compound & space group & system & functional & result & experiment \\
\hline
Na6Nb5MoOF35 & P1 & - & optB86b-vdW & V/N 14.4 Å^3/atom & - \\
indium(I) tetrafluoroborate (011) surface & Pnma & - & r2SCAN+rVV10 & surface energy σ 0.20 J/m2 & - \\
Cs-Ag compound Cs2Ag & P-3m1 & - & r2SCAN+rVV10 & E_form 0.14 eV/atom & - \\
AsH6Si3 & P-3 & - & DFT (r2SCAN) & calculated band gap 3.86 eV & - \\
magnesium zinc platinum oxide MgZnPtO4 & Imma & (211) face & DFT (r2SCAN) & surface energy σ 1.59 J/m2 & - \\
B2 InPd & - & - & DFT (LDA) & net spin moment 0.00 μ_B/atom & - \\
yttrium scandium oxide YSc3O6 & P2_1/m & - & hybrid DFT (HSE06) & calculated direct gap E_g^dir 4.27 eV & - \\
Al2Si2O7 & P21/c & compare: mixture & RPBE & volume calculated with the RPBE functional 9.95 Å^3/atom; formation energy computed using the RPBE functional -2.611 eV/atom & Al2Si2O7 (metakaolinite): formation enthalpy -3341 kJ/mol, or -3.1481 eV/atom (298 K) \\
Be10Ge3Te16 & P-43n & (110) surface & r2SCAN+rVV10 & surface energy σ 0.57 J/m2 & - \\
moly disulfide & C2/m & - & r2SCAN+D4 & E_form -0.82 eV/atom & MoS2 (P63/mmc): formation enthalpy -276 kJ/mol \\
Li6Hf2TiN6 & P-31m & - & hybrid DFT (HSE06) & calculated band gap 2.43 eV & - \\
Y-Sc-Be compound YScBe7 & R-3m & - & DFT (r2SCAN) & G 78 GPa; E-modulus 185 GPa & - \\
Ce3GdRb7S12Sr & P2 & - & r2SCAN+rVV10 & G 21 GPa; E-modulus 54 GPa & - \\
rubidium scandium oxide RbScO2 & P6_3/mmc & - & hybrid DFT (HSE06) & V/N 14.6 Å^3/atom & volume 14.63 Å³/atom (diffraction) \\
C18Ca3F2 & P3m1 & - & r2SCAN+rVV10 & net spin moment 0.00 μ_B/atom & - \\
zirconium silicide Zr5Si4 & P4_12_12 & - & DFT (r2SCAN) & surface energy of the most stable facet and termination 1.83 J/m2; work function of the most stable termination of the lowest-energy surface 3.57 eV; top-view Si coverage of the most stable facet 44 % & - \\
Nb-W-Ir-Pt compound Nb3WIr2Pt6 & Pmm2 & (010) face & DFT (r2SCAN) & surface energy σ 2.48 J/m2 & - \\
Hf2Ta5Fe6 & R-3m & - & DFT (r2SCAN) & maximum local moment m_max 2.25 Bohr magnetons; magnetization 0.00 T; magnitude of the spin polarisation P at the Fermi energy 0.00 %; FM stabilisation energy against the most favourable competing order -18 meV per magnetic atom & - \\
Cu6PtO8 & P-1 & (011) surface & DFT (r2SCAN) & surface energy σ 1.14 J/m2 & - \\
Ba7BiCu4Ir4O24 & P4_2 & - & r2SCAN+U & E_form -1.78 eV/atom & - \\
scandium aluminum phosphide ScAl7P8 & P3m1 & - & DFT (r2SCAN) & D_calc 2.35 g/cm^3; decomposition energy (negative if stable) 101 meV/atom; cohesive energy (E_coh) 4.28 eV/atom & - \\
Ac2MgO4 & I4/mmm & - & hybrid DFT (HSE06) & V/N 16.0 Å^3/atom & - \\
Sc-Sn compound ScSn2 & P6_222 & (10-11) face & DFT (r2SCAN) & WF 4.29 eV & - \\
Nb-Ni compound NbNi & R-3m & - & DFT (r2SCAN) & √⟨v_F²⟩ 1.60 10⁵ m/s; plasma frequency ω_p along a 2.18 eV; b-axis plasma frequency 2.18 eV; plasma frequency for light polarized along c 1.79 eV & - \\